{"formula": "spinel ZnGa2O4", "sg": "Fd-3m", "xc": "HSE06", "volume [Å³ per atom]": 10}
{"formula": "C16 Zr2Ni", "sg": "I4/mcm", "xc": "RPBE", "isotropic shear modulus [GPa]": 17.7, "isotropic Young's modulus [GPa]": 50.4, "isotropic Poisson's ratio": 0.425, "elastic constant C11 [GPa]": 150, "elastic constant C12 [GPa]": 119, "elastic constant C13 [GPa]": 82.8, "expt.": "C11 154.77 GPa (single crystal, 293 K), C12 128.2 GPa (single crystal, 293 K), C13 85.7 GPa (single crystal, 293 K); Zr2Ni (I4/mcm): Young's modulus 76.82 GPa (polycrystal, film, nanoindentation)"}
{"formula": "wolframite InTaO4", "sg": "P2/c", "xc": "B3LYP", "lattice constant a [Å]": 4.868, "lattice constant b [Å]": 5.860, "lattice constant c [Å]": 5.214, "cell angle β [degrees]": 91.31, "expt.": "a = 4.826, b = 5.775, c = 5.155 Å (wolframite, powder XRD, on the paper's own axes)"}
{"formula": "BiCu3O2(SeO3)2Cl", "sg": "Pmmn", "xc": "HSE06, corrected for spin-orbit coupling", "calculated band gap [eV]": 3.1}
{"formula": "Ni3(BO3)2", "sg": "Pnnm", "xc": "RPBE", "static dielectric constant": 11}
{"formula": "hexagonal lead chloride phosphate (Pb5(PO4)3Cl)", "sg": "P63/m", "xc": "r2SCAN, corrected for spin-orbit coupling", "formation energy [eV per atom]": -2.0}
{"formula": "hexagonal ZrIrSn", "sg": "P-62c", "case": "single point on the r2SCAN geometry", "xc": "RPA", "remark": "from hcp Zr and white Sn", "formation energy [eV per atom]": -0.9}
{"formula": "orthorhombic RuGa2", "sg": "Fddd", "xc": "PBEsol", "formation energy [eV per atom]": -0.4, "expt.": "formation enthalpy -123 kJ/mol (powder, high-temperature direct synthesis calorimetry)"}
{"formula": "A15 V3Si", "sg": "Pm-3n", "xc": "r2SCAN+D4", "spin moment of V [μB]": 0.18}
{"formula": "orthorhombic Sr2Bi2O5", "sg": "Pnma", "xc": "BLYP", "lattice constant a [Å]": 15.362, "lattice constant b [Å]": 6.274, "lattice constant c [Å]": 7.838, "expt.": "a = 14.307 Å (powder XRD, on the paper's own axes)"}
{"formula": "rock-salt CsH", "sg": "Fm-3m", "xc": "LDA", "formation energy [eV per atom]": -0.3, "expt.": "formation enthalpy -0.293 eV/atom (298 K)"}
{"formula": "fcc palladium monohydride", "xc": "revTPSS", "isotropic shear modulus [GPa]": 51.6, "isotropic Young's modulus [GPa]": 143, "isotropic Poisson's ratio": 0.381, "elastic constant C11 [GPa]": 247, "elastic constant C12 [GPa]": 178, "elastic constant C13 [GPa]": 178}
{"formula": "rock-salt caesium fluoride", "sg": "Fm-3m", "xc": "vdW-DF2", "lattice constant a [Å]": 6.127, "expt.": "a = 6.014 Å (NaCl structure, 298 K)"}
{"formula": "FeBr2", "sg": "P-3m1", "case": "on the r2SCAN+D4 structure", "xc": "HSE06", "remark": "on the structure from r²SCAN+D4", "electronic permittivity": 3.91}
{"formula": "rock-salt rubidium hydride", "xc": "optB88-vdW", "lattice constant a [Å]": 5.936, "expt.": "a = 6.05 Å (powder, 300 K)"}
{"formula": "cubic perovskite CsCaCl3", "sg": "Pm-3m", "xc": "rVV10", "formation energy [eV per atom]": -2.5}